Simulation summary

* MgHfBi [P4/nmm]: r2SCAN+SOC theoretical band gap 0.0 eV
* ZrSHBr [R3m]: LDA conduction-band effective mass 0.81 m₀
* MnPdTe4 [C2/m], (010) surface, 4.0 Å film: HLE17 net magnetization 0.8 μ_B/atom
* Ca2PdIn (110) [P4/mmm], 7.4 Å film: HSE06 density of states within about 0.2 eV of the Fermi energy 0.626 states/eV per atom
* PuPt [Cmcm]: LDA net magnetization 2.6 μ_B/atom [experiment: saturation moment per atom = 0.11 μB (magnetisation)]
* YScZnIn [F-43m], (110) surface, 5.0 Å film: PBEsol surface energy γ 1.2 J/m²
* GaAl2P2Sb (100) [I-4m2], 6.0 Å film: r2SCAN average nearest-neighbor distance ⟨dNN⟩ 2.406 Å, film thickness t from the outermost nuclear positions 4.886 Å, shortest interatomic contact 2.348 Å
* La2Pt3InSi4 [C222]: r2SCAN+SOC density of states within about 0.4 eV of the Fermi energy 0.301 states/eV per atom
* Cd2ZnS2Te [P3m1]: PET-OMat-S (machine-learned potential) C44 15.56 GPa, isotropic Poisson ratio (VRH) 0.330
* FeCo3 [I4/mmm]: r2SCAN density of states within about 0.4 eV of the Fermi energy 0.712 states/eV per atom, spin polarisation in the vicinity of the Fermi level -64.64 %, highest spin moment of any atom 2.907 μ_B
* Cs2K2CdP2 (11-20) [R-3m], 14.4 Å film: HSE06 theoretical minimum direct band gap 1.008 eV
* Y3Ag2Si4 (010) [C2/m], 4.2 Å film: r2SCAN surface energy γ 1.2 J/m²
* La5AgPb3 [P63/mcm], Ba substituting for La (14-fold site), 1 in 20: r2SCAN+SOC (remark: doubtful: it includes the strain energy of another functional's geometry) substitution energy E_sub 0.3 eV
* HfTa3WC5 (110) [I4mm], 6.7 Å film: PBEsol workfunction 3.6 eV
* strontium digermanide (SrGe2) [R-3m], (11-20) slab, 4.1 Å film: LDA workfunction 3.5 eV
* ZrTaC2 [P3m1], neutral Zr vacancy defect (Vac_{Zr}) (site 3 of 3), 36-atom cell, from the pure elements: PBEsol formation enthalpy 8.0 eV
* Hf4InSn [P4/mcc]: optB88-vdW density of states within about 0.4 eV of the Fermi energy 0.762 states/eV per atom
* CaYRhPd [F-43m]: HSE06 density of states within about 0.4 eV of the Fermi energy 0.358 states/eV per atom
* SrScPO [Pmc21], neutral Sr vacancy defect (Vac_{Sr}), 32-atom cell, from the pure elements: r2SCAN formation enthalpy 6.1 eV
* CeGa2 [P6/mmm]: BLYP+SOC density of states within about 0.2 eV of the Fermi energy 2.309 states/eV per atom, highest spin moment of any atom 0.600 μ_B, magnitude of the largest atomic orbital magnetic moment 0.422 μ_B
* Ti4Ru (11-20) [R-3m], 8.8 Å film: TM workfunction 4.4 eV
* CuP4 (010) [P21/c], 4.8 Å film: WC workfunction 4.8 eV
* CaHfN2 [R-3m], (11-20) surface, 11.4 Å film: HSE06 theoretical band gap 1.6 eV
* CrB-type yttrium monosilicide (001) [Cmcm], 11.4 Å film: r2SCAN average nearest-neighbor distance ⟨dNN⟩ 2.698 Å, film thickness t from the outermost nuclear positions 9.729 Å, shortest interatomic contact 2.396 Å